Calculated properties

Crystal	Space group	Case	observed	Functional	Remark	Result
Mo<sub>8</sub>Ge<sub>8</sub>Si<sub>7</sub>As	I4mm, #107	-	-	DFT-r2SCAN	-	net spin moment 0.00 μB/atom
WTa<sub>4</sub>CN<sub>4</sub>	C2, #5	-	-	DFT-r2SCAN	-	crystallographic density D<sub>x</sub> 15.11 g/cm^3; cohesive energy (E<sub>coh</sub>) 7.72 eV atom⁻¹; density of states at the Fermi level 0.04 per eV per atom
Ni<sub>2</sub>TlCs<sub>3</sub>Te<sub>3</sub>S	P2<sub>1</sub>, #4	-	-	DFT-r2SCAN	-	calculated VBM–CBM gap 0.75 eV
LiCuAl2	Fm-3m	-	-	DFT-r2SCAN	-	crystallographic density D<sub>x</sub> 3.86 g/cm^3; energy relative to competing phases 45 meV/atom; cohesive energy (E<sub>coh</sub>) 3.36 eV atom⁻¹; density of states at the Fermi level 0.20 per eV per atom
SnCuNiLi	F-43m, #216	-	-	RPBE	relaxed again to a volume 8% larger than its try's	E<sub>ads</sub>(H) from RPBE -0.39 eV
Sc15CmO24	R-3	-	-	DFT-r2SCAN	-	bulk modulus K 179 GPa
Hf<sub>4</sub>U<sub>2</sub>NaP<sub>7</sub>	P6<sub>3</sub>/mmc, #194	-	-	DFT-r2SCAN	-	heat of formation -1.28 eV atom⁻¹
Si40C39	I-4	-	-	DFT-r2SCAN	-	V/N 10.4 Å³ per atom
Au<sub>2</sub>Mg	I4/mmm, #139	-	-	DFT-r2SCAN	-	rigidity modulus 22 GPa; tensile modulus 62 GPa
TiIr4Zn3	Im-3m	-	-	DFT-r2SCAN	-	V/N 13.8 Å³ per atom
MgBe3Te4	Pmn21	-	-	DFT-r2SCAN	-	crystallographic density D<sub>x</sub> 4.63 g/cm^3; energy relative to competing phases 43 meV/atom; cohesive energy (E<sub>coh</sub>) 3.34 eV atom⁻¹
AlCo<sub>3</sub>Si<sub>4</sub>	R-3m, #166	-	-	DFT-r2SCAN	-	rigidity modulus 93 GPa; tensile modulus 240 GPa
ZnO (zinc(II) oxide)	Pmmn, #59	-	ZnO (P63mc): volume 11.90 Å³/atom (293 K, diffraction)	DFT-r2SCAN	-	V/N 11.1 Å³ per atom
Au<sub>2</sub>Pd<sub>2</sub>Fe	I4/mmm, #139	-	-	DFT-r2SCAN	-	V/N 15.6 Å³ per atom
Al<sub>4</sub>Zn<sub>7</sub>Cd<sub>3</sub>Se<sub>15</sub>	P1, #1	-	-	DD-r²SCANH with spin-orbit coupling	-	calculated VBM–CBM gap 3.14 eV
beta-ZnOHCl	-	-	-	r²SCAN+rVV10	-	hole self-trapping energy 0.59 eV; self-trapped hole level depth 2.29 eV
Cs<sub>3</sub>SbO	P-4m2, #115	-	-	DFT-HSE06	-	calculated VBM–CBM gap 0.91 eV
Ga<sub>3</sub>Ni<sub>3</sub>Ge<sub>4</sub> (211)	Im-3m, #229	without spin polarization	-	DFT-r2SCAN	-	surface energy 0.77 J m-2
BaB<sub>2</sub>S	P4/mmm, #123	-	-	r²SCAN+rVV10	-	area-averaged γ of the equilibrium crystal shape (ECS) 0.62 J m-2; relative area of the most exposed facet family in the Wulff construction 62 %; Wulff shape flatness 3.4; elongation ratio of the Wulff shape 1; sphericity Ψ of the equilibrium particle shape 0.71; formation energy ΔE<sub>f</sub> for a 5 nm crystallite -1.102 eV atom⁻¹
Ga2TiS4	P3m1	-	-	DFT-HSE06	-	heat of formation -1.04 eV atom⁻¹
Zn<sub>7</sub>Mg<sub>3</sub>Li<sub>10</sub>N<sub>10</sub>	C222, #21	-	-	DFT-HSE06	-	calculated minimum vertical gap between the valence and conduction bands 2.45 eV
Nb<sub>8</sub>PbO<sub>21</sub>	P2/c, #13	-	-	DFT-HSE06	-	calculated VBM–CBM gap 3.82 eV
Bi<sub>16</sub>O<sub>7</sub>SF<sub>32</sub>	P1, #1	-	-	r²SCAN+rVV10	-	heat of formation -2.34 eV atom⁻¹
InBaI<sub>3</sub>	P2<sub>1</sub>/c, #14	-	-	DFT-r2SCAN	-	crystallographic density D<sub>x</sub> 4.71 g/cm^3; energy relative to competing phases 30 meV/atom; cohesive energy (E<sub>coh</sub>) 3.08 eV atom⁻¹